Calculated properties

BiSbSe₂Te, sheet, -2% biaxial strain in its plane by DFT-r2SCAN → lowest optical phonon at the zone centre (negative if imaginary) 45.36 cm⁻¹
GaAlAsSb (space group R3m), at 3 GPa by PW91 → calculated smallest direct gap 0.453 eV
Cu₂Co₂PAs (space group P4mm) by DFT (LDA) → density of states within about 0.2 eV of the Fermi level 0.631 states/eV per atom
LiLaMo₂O₈ (space group I4̄) by DFT-PBEsol (remark: doubtful) → hole mass (harmonic mean over directions) 2.139 m_e
FeCoNi (space group P2/m), -1.6% uniaxial strain along [001] by WC → net magnetic moment 1.6 μB/atom; vs expt.: unstrained Fe0.333Co0.333Ni0.333 (alloy, Fm-3m): saturation moment per atom = 1.702 μB (5 K, SQUID magnetometry)
RbMn₃F₁₂ (space group I4/m) by DFT-r2SCAN → net magnetic moment 0.6 μB/atom
Ge₃SiO₈ (space group C2/m), +0.75% uniaxial strain along [100] by DFT-PBEsol → hole mass (harmonic mean over directions) 1.293 m_e, energy relative to the unstrained cell 0.320 meV/atom, uniaxial stress, positive in tension 1.577 GPa
VSn₂Se₆ (space group P3̄m1), +1.12% shear strain between [11-20] and [0001] by DFT (LDA) → net magnetic moment 0.1 μB/atom
dhcp La, started as P63/mmc by DFT (LDA) → density of states within about 0.2 eV of the Fermi level 1.418 states/eV per atom, shear modulus (Hill average) 16.34 GPa, Young's modulus (Hill average) 41.53 GPa, elastic constant C11 54.84 GPa, elastic constant C12 23.40 GPa, elastic constant C13 13.30 GPa; vs expt.: shear modulus = 14.9 GPa (dhcp), Young's modulus = 37.5 GPa (hcp)
LuVHg (space group Fmm2) by vdW-DF-cx (remark: doubtful: it includes the strain energy of another functional's geometry) → formation energy -0.1 eV/atom
Hf₂Nb₃N₅ (space group R3̄m) by DFT-PBE → density of states within about 0.2 eV of the Fermi level 0.402 states/eV per atom
CdZnTe₂ (space group P3m1), -1.5% biaxial strain in the (0001) plane by bond-order (force field) → energy relative to the unstrained cell 2.558 meV/atom, mean in-plane stress, positive in tension -1.004 GPa